DFT results

monoclinic Mo1 S3 Se1 W1 (Cm)
functional: HSE06@PBE
calculated bandgap: 1.32 eV

B1 silver monochloride, S substituting for Cl (S<sub>Cl</sub>), 12.5% S substitution
functional: DFT (PBE)
a-axis length: 5.624 Å
average nearest-neighbor distance at the 6-coordinate dopant site: 2.554 Å
relative change in mean atomic volume: 0.825 %

hexagonal Ga2 Se1 Te1 (P-6m2), Sb substituting for Te (Sb<sub>Te</sub>), 1 out of 8
functional: PBE+D3(BJ)
remark: doubtful
total spin magnetic moment of the cell: 0.298 μ_B
maximum local spin moment: 0.018 μ_B

trigonal C3 Hf2 Sc1 (P-3m1)
functional: SevenNet-0 (machine-learned potential)
bulk modulus: 234 GPa

monoclinic Cd4 Mg3 Se3 Te5 Zn1 (Pm)
functional: GLLB-SC
harmonic average of the effective mass of holes over crystal directions: 0.390 m_e

orthorhombic Al3 Sc2 Ta2 (Cmmm), neutral Al-on-Sc antisite (Al<sub>Sc</sub>), relative to the pure elements, supercell of 28 atoms
functional: optB88-vdW
remark: doubtful: it includes the strain energy of another functional's geometry
formation energy: 0.66 eV

tetragonal Al4 Ga1 P5 (I-4)
functional: DFT (PBE)
remark: doubtful
CBM effective mass: 0.34 m_e

NiFe (P-6m2)
functional: DFT (PBE)
net spin moment: 1.58 Bohr magnetons per atom
measured: Fe0.5Ni0.5 (alloy, Fm-3m): saturation moment per atom = 1.65 μB (magnetisation)

fluorite-type lutetium dihydride, neutral C at an interstitial site (C<sub>i</sub>), 24-atom host supercell
functional: r2SCAN meta-GGA
largest host-atom relaxation distance: 0.160 Å

trigonal Al1 Ga1 P2 (P3m1), (11-20) surface, 7.8-Å-thick slab
functional: HSE06@PBE
CBM depth below vacuum: 3.65 eV

monoclinic molybdenum dioxydibromide (Cc), 2D sheet, number of layers: 1
functional: vdW-DF2
CBM effective mass: 0.66 m_e

tetragonal Cd1 Mg4 S5 (I-4m2)
functional: PET-OMAD-S+D3(BJ) (machine-learned potential)
bulk modulus: 60 GPa

WP2 (C2/m), (100) surface, 11.1 Å film
functional: PW91
remark: doubtful: it includes the strain energy of another functional's geometry
surface energy: 1.54 J/m²

monoclinic Al1 Ga2 In1 O6 (Cm)
functional: HSE06@PBE
calculated bandgap: 3.70 eV

rutile (titanium(IV) oxide), Nb substituting for Ti (Nb<sub>Ti</sub>), 1 out of 8
functional: PET-OMat-S (machine-learned potential)
substitution energy E<sub>sub</sub>: 1.50 eV

rhombohedral C2 Si1 Zr1 (R3m), (11-20) surface, 4.9-Å-thick slab
functional: DFT (PBEsol)
work function φ: 3.63 eV

monoclinic Al1 In1 N4 Sc1 Y1 (Cm), (010) surface, 3.5-Å-thick slab
functional: DFT (PBE)
⟨d<sub>NN</sub>⟩: 1.928 Å
film thickness measured between the outermost atomic centers: 2.369 Å
minimum nearest-neighbour distance: 1.794 Å

W2CO (P3m1), (11-20) surface, 7.3 Å film
functional: DFT (PBEsol)
⟨d<sub>NN</sub>⟩: 2.012 Å
film thickness measured between the outermost atomic centers: 6.458 Å
minimum nearest-neighbour distance: 1.924 Å

WTiO4 (Pmma), (100) surface, 7.9 Å film
functional: PET-MAD-S 1.6 (machine-learned potential)
surface energy: 1.20 J/m²

orthorhombic Ge1 Si15 (Amm2), P substituting for Si (P<sub>Si</sub>) (site 4 of 8), 1 out of 30
functional: DFT (PBEsol)
remark: doubtful
substitution energy E<sub>sub</sub>: 0.10 eV

monoclinic Al3 Ga1 N2 P2 (Pm)
functional: DFT (PBEsol)
highest phonon frequency at q = 0 for the cell used in the calculation: 648.7 1/cm
mixing energy relative to Ga<sub>2</sub>NP and Al<sub>2</sub>NP in the Pmn21 structure: 35.74 meV per atom

Bi6 S11 Sb2 Se1, 2D sheet
functional: DFT (PBEsol)
mixing enthalpy ΔH<sub>mix</sub> with respect to Bi<sub>3</sub>SbSe<sub>6</sub> and Bi<sub>3</sub>SbS<sub>6</sub> in the same 2D structure: 6.147 meV per atom

In5GaN6 (P3m1), neutral N vacancy (site 1 of 6), 36-atom cell, from the pure elements
functional: revPBE+D3(BJ)
remark: doubtful: it includes the strain energy of another functional's geometry
formation energy: 1.77 eV

cubic Ni1 O6 Pb1 Sr1 W1 (F-43m)
functional: PET-OMat-S (machine-learned potential)
bulk modulus: 138 GPa

orthorhombic B1 Co1 Ni1 (Ima2), (010) surface, 4.9-Å-thick slab
functional: DFT (PBEsol)
⟨d<sub>NN</sub>⟩: 1.970 Å
film thickness measured between the outermost atomic centers: 3.926 Å
minimum nearest-neighbour distance: 1.951 Å

rhombohedral BiI3 (R-3), sheet, 1 layer
functional: revTPSS
CBM effective mass: 0.42 m_e

monoclinic silver antimony disulfide (C2/c)
functional: DFT (PBEsol)
volume per atom: 20.7 Å³/atom
measured: AgSbS2 (Cc): volume = 23.17 Å³/atom (diffraction)

tetragonal Ni1 Si2 Ti1 (P4/mmm)
functional: DFT-LDA
formation energy: -0.61 eV atom⁻¹

Ga3AlP4 (P3m1), neutral Ga-on-Al antisite, 32-atom cell, from the pure elements
functional: DFT (PBE)
formation energy: 0.43 eV

trigonal Br1 I2 P3 Zn6 (P31m)
functional: DFT (PBEsol)
volume per atom: 24.6 Å³/atom

bcc elemental iron, (111) surface, 4.0-Å-thick slab
functional: DFT (PBEsol)
spin polarization near E<sub>F</sub>: -8.41 %
maximum local spin moment: 2.783 μ_B

MgPb2 (P-6m2), Bi substituting for Pb (next to 6 Mg and 6 Pb), 1 in 16
functional: DFT (PBEsol)
substitution energy E<sub>sub</sub>: 0.00 eV